DFT results

We ran DFT (r2SCAN) on hexagonal Co2 Fe2 Ga1 Te1 in P-6, no. 174 and found that its volume per atom is 16.0 Å³ per atom. We ran r2SCAN+rVV10 on tetragonal Bi1 Na1 S1 Te1 in P4/nmm, no. 129 and found that its density is 5.39 g/cm³, its energy relative to competing phases is 158 meV per atom and its cohesion energy is 2.93 eV/atom. We ran r2SCAN+rVV10 on monoclinic O6 P4 S1 in P2_1/c, no. 14 and found that its density is 2.39 g/cm³, its energy relative to competing phases is 128 meV per atom and its cohesion energy is 4.68 eV/atom. When monoclinic Fe1 Pd13 in C2/m, no. 12 is calculated with DFT (r2SCAN), the density is 11.22 g/cm³, the energy relative to competing phases is 100 meV per atom, the cohesion energy is 4.10 eV/atom and the DOS at EF is 1.00 per eV per atom. We ran DFT (r2SCAN) on ZnBeO2 in I-42d and found that its density is 4.93 g/cm³, its energy relative to competing phases is 43 meV per atom and its cohesion energy is 5.00 eV/atom. We ran DFT (r2SCAN) on rhombohedral Ga1 Ge1 Ir1 Pt1 Ta2 in R3m, no. 160 and found that its enthalpy of formation is -0.69 eV/atom. When β-manganese(IV) oxide is calculated with r2SCAN+U, the volume per atom is 9.2 Å³ per atom. Experiment gives it a volume of 9.25 Å³/atom (diffraction). We ran r2SCAN+rVV10 on trigonal Cs1 Hf2 Sc5 Te12 in P-3, no. 147 and found that its theoretical energy band gap is 0.43 eV. When monoclinic Ba3 Ge1 Nb32 O56 in Pm, no. 6 is calculated with DFT (r2SCAN), the enthalpy of formation is -2.71 eV/atom. We ran hybrid DFT (HSE06) on trigonal Ge1 O7 S1 Se1 in P-3, no. 147 and found that its theoretical direct band gap is 4.93 eV and its theoretical band gap with SOC is 4.85 eV. We ran DFT (r2SCAN) on orthorhombic C2 Ga1 Ti4 in Pmma, no. 51 and found that its density is 4.54 g/cm³, its cohesion energy is 5.84 eV/atom and its DOS at EF is 0.626 per eV per atom. When hexagonal C1 F2 N2 Sr2 in P6_3/mmc, no. 194 is calculated with r2SCAN+rVV10, the volume per atom is 16.6 Å³ per atom.